crystal; symmetry; system; functional; result; experiment
ZnGa2TiN4; Pc, No. 7; -; r2SCAN; optical dielectric constant calculated with r2SCAN 6.24; -
Hg3AsS4Cl; P63mc; temperature: 300, bands: hse06, carriers: electrons, doping: 19; AMSET (r2SCAN's bands fitted to HSE06's, with spin-orbit coupling); "S (AMSET, ne = 10¹⁹ cm⁻³, T = 300 K) -213 μV K⁻¹; maximum n-type power factor at 300 K (AMSET) 10.4 μW/(cm K²); peak n-type ZT at 300 K with an assumed lattice thermal conductivity 0.23"; -
Na3H3Se2S; P3m1, No. 156; start: r²SCAN; GW (G0W0@r2SCAN); calculated VBM–CBM gap 5.1 eV; -
WO3; P63; -; LDA; cell volume per atom 12 A^3/atom; WO3 (P21/c): volume 13.22 Å³/atom (diffraction)
NiCr2Se4; C2/m, No. 12; -; r2SCAN; "maximum magnetic moment on an individual atom 2.81 Bohr magnetons; μ0M 0.00 T; energy change from FM to the most stable non-FM ordering -35 meV per magnetic atom"; -
MoO3; P21/c; -; r2SCAN+D4; magnetic moment 0.0 μ_B/atom; -
half-Heusler LiMgSb; -; -; rev-vdW-DF2; cell volume per atom 24 A^3/atom; -
LiVPO4; P4_122, No. 91; -; r2SCAN; "maximum magnetic moment on an individual atom 2.10 Bohr magnetons; μ0M 0.00 T; energy change from FM to the most stable non-FM ordering -258 meV per magnetic atom"; -
BaMgTa2O6; Fm-3m; -; r2SCAN; "D_calc 7.83 g/cm^3; E_compound − E_competing phases 344 meV atom⁻¹; E_coh per atom 6.43 eV atom⁻¹; DOS at the Fermi level 0.27 per eV per atom"; -
MgMn2As2; P-3m1; -; r2SCAN+rVV10; "maximum magnetic moment on an individual atom 3.97 Bohr magnetons; μ0M 0.00 T; energy change from FM to the most stable non-FM ordering -355 meV per magnetic atom"; -
PtSc6Cl10; P-1, No. 2; -; HSE06; calculated VBM–CBM gap 1.2 eV; -
behierite (TaBO4); -; -; r2SCAN+rVV10; "D_calc 8.05 g/cm^3; E_compound − E_competing phases -89 meV atom⁻¹; E_coh per atom 7.33 eV atom⁻¹"; density 7.86 g/cm³ (behierite)